| compound | space group | case | theory | remark | result | experimental value |
|---|---|---|---|---|---|---|
| tetragonal RuMo3V4 | P4/mmm, No. 123 | - | LAK | - | density of states within about 0.2 eV of the Fermi level 0.533 states/eV per atom | - |
| trigonal Co8MoNb2Ta | P3m1, No. 156 | - | PBEsol+SOC | - | net magnetic moment 0.16 μB per atom | - |
| orthorhombic PtPdMo | Cmmm, No. 65 | - | BEEF-vdW | - | volume 15.6 Å³ per atom | - |
| orthorhombic Pd3Ta | Pmmn, No. 59 | - | DFT (PBEsol) | - | lowest optical phonon at the zone centre (negative if imaginary) 99.18 cm⁻¹ | - |
| Rb2TeO2F4 | I4/m | - | r2SCAN meta-GGA | - | elastic constant C33 17.65 GPa; elastic constant C44 5.28 GPa; Poisson's ratio (Hill average) 0.324; longitudinal speed of sound in a polycrystal 2.338 km/s; transverse speed of sound in a polycrystal 1.194 km/s; elastic Debye temperature 149.5 K | - |
| tetragonal AgFeO4 | I-4, No. 82 | -0.8% equibiaxial strain in (100) | HSE06 hybrid DFT | - | largest spin moment on one atom 1.453 μB | - |
| rhombohedral CB4Cl6O | R3m, No. 160 | at 1 GPa | r2SCAN+D4 | - | volume 19.8 Å³ per atom | CB4Cl6O (R3m) at ambient pressure: volume = 22.69 Å³/atom (292 K, diffraction) |
| orthorhombic Ir2PtCo2Mn3 | Fmm2, No. 42 | - | DFT (PBEsol) | not the ground state | density 14.55 g/cm³; mean distance to the nearest neighbour 2.517 Å; lattice constant a 7.303 Å; lattice constant b 7.431 Å; lattice constant c 7.253 Å; mean distance from the Ir site to its 12 nearest neighbours 2.592 Å | - |
| orthorhombic Ti2Zr4BSb2 | Amm2, No. 38 | +2% equibiaxial strain in (100) | DFT (PBEsol) | - | volume 19.1 Å³ per atom | - |
| Co4SiGe | Pmn21 | - | DFT (PBEsol) | - | volume 10.7 Å³ per atom | - |
| BiO2 | C2/c | - | BEEF-vdW | - | bulk modulus 49 GPa | - |
| monoclinic HfPbSiO5 | C2/c, No. 15 | +1.5% equibiaxial strain in (100) | r2SCAN meta-GGA | doubtful | mean electron effective mass 1.43 electron masses | - |
| monoclinic C11H7N | P2_1, No. 4 | at 1.5 GPa | N12-SX | - | calculated band gap 3.32 eV | - |
| tetragonal CuKSe | P4/nmm, No. 129 | - | r2SCAN meta-GGA | - | volume 22.8 Å³ per atom | CuKSe (P63/mmc): volume = 24.06 Å³/atom (diffraction) |
| monoclinic Zn2Hg2S3Te | Cm, No. 8 | - | HSE06 hybrid DFT | - | onset of strong absorption (10 per μm) 2.588 eV; reflectance at 589 nm 23.73 %; refractive index at 589 nm 2.863; extinction coefficient at 589 nm 0.301; refractive index at 193 nm 2.476; extinction coefficient at 193 nm 1.836 | - |
| tetragonal Gd3S2F4 | I4/mmm, No. 139 | ε_[001] = +1.5%, uniaxial | r2SCAN meta-GGA | - | spin polarisation near the Fermi level -91.65 %; largest spin moment on one atom 6.692 μB | - |
| orthorhombic MoSi3C4 | Fmm2, No. 42 | chemically ordered, Amm2 | RPA@PBEsol | doubtful: it includes the strain energy of another functional's geometry | formation energy 0.22 eV per atom | - |
| FeCoB2 | P1 | - | PET-OMat-S (machine-learned potential) | - | formation energy -0.36 eV per atom | - |
| triclinic PtCoFe10 | P-1, No. 2 | - | EAM (force field) | - | bulk modulus 194 GPa | - |
| tetragonal CoPbS2 | P4/nmm, No. 129 | spin-unpolarized | GAM | - | density of states within about 0.4 eV of the Fermi level 0.625 states/eV per atom | - |
| cubic URb2Br6 | Fm-3m, No. 225 | +4.5% (001) biaxial strain, out-of-plane dimension fixed | v2-sregTM | - | largest spin moment on one atom 2.110 μB | - |
| tetragonal MgPt4Sc5 | P4/mmm, No. 123 | - | MACE-MPA-0 (machine-learned potential) | - | elastic constant C44 48.42 GPa; Poisson's ratio (Hill average) 0.328; longitudinal speed of sound in a polycrystal 3.784 km/s; transverse speed of sound in a polycrystal 1.913 km/s; elastic Debye temperature 239.8 K | - |
| hexagonal WMnN2 | P6_3/mmc, No. 194 | - | MGGAC | - | net magnetic moment 0.88 μB per atom | - |
| monoclinic MnSc2Mg2S6 | C2/m, No. 12 | - | r2SCAN meta-GGA | - | calculated band gap 1.14 eV | - |
| Cd4HfSiO8 | P2/m | - | HSE06 hybrid DFT | - | calculated band gap 2.73 eV | - |
| PdS6Br2 | P-1 | -1% uniaxial strain along [001] | DFT (PBEsol) | - | calculated smallest direct gap 0.924 eV | - |
| orthorhombic NiPdCo2Pt4 | Amm2, No. 38 | - | DFT (PBEsol) | - | volume 13.5 Å³ per atom | - |
| Ba2Bi2Se7 | Imma | - | MACE-MPA-0 (machine-learned potential) | without LO-TO splitting | highest zone-center phonon frequency 163 cm⁻¹ | - |
| LaFeO3 | P4/mbm | - | MACE-MPA-0 (machine-learned potential) | - | volume 12.5 Å³ per atom | LaFeO3 (Pnma): volume = 12.11 Å³/atom (diffraction) |
| cubic RhAgK2Cl6 | Fm-3m, No. 225 | - | SCAN | - | mean electron effective mass 0.44 electron masses | - |
| rhombohedral PbGe11Si2 | R3m, No. 160 | - | SOGGA | doubtful: it includes the strain energy of another functional's geometry | formation energy 0.09 eV per atom | - |
| triclinic GaAl3P4S12Se4 | P1, No. 1 | +1% equibiaxial strain in (001) | DFT (PBEsol) | - | calculated band gap 1.79 eV | - |